formula  symmetry  case  theory  remark  result  experiment
Ag$_{2}$CoO$_{4}$Sn  C2/m, #12  opposite spins on successive (001) layers  PW91+U  -  largest single-site spin moment (m$_{max}$) 2.723 μB  -
Re$_{2}$S$_{4}$Se$_{2}$V  -  atomically thin sheet, in-plane ε$_{xx}$ = ε$_{yy}$ = +1%  rev-vdW-DF2  doubtful  E$_{vac}$ − E$_{F}$ 4.1 eV  -
IrPtS$_{2}$Te$_{2}$  Cm, #8  +1.5% isotropic strain within the (001) plane  PBE+D3(BJ)  -  cell volume per atom 20 Å^3/atom  -
S$_{2}$Se$_{2}$SnTi  -  atomically thin sheet  DFT (r2SCAN)  -  theoretical energy gap 0.0 eV  -
germanium(II) selenide (GeSe)  -  atomically thin sheet, uniaxially strained by +1.5% along a shortest lattice vector  DFT-LDA  -  electron affinity χ 3.6 eV  -
cubic BaSnO3  Pm-3m  started as Amm2  rigid-ion Morse (force field)  -  cell volume per atom 14 Å^3/atom  volume = 13.87 Å³/atom (diffraction)
AsGa$_{3}$PSb  Imm2, #44  -  DFT (PBEsol)  doubtful: the gap is so narrow that the bands may be inverted  directionally averaged hole effective mass (harmonic mean) 0.065 mₑ  -
GaN  Fm-3m  on the lattice of AlN  SevenNet-l3i5 (machine-learned potential)  without LO-TO splitting  highest phonon wavenumber at q = 0 (without LO–TO splitting) 352 cm⁻¹  unstrained GaN (F-43m): highest zone-centre phonon = 552 cm⁻¹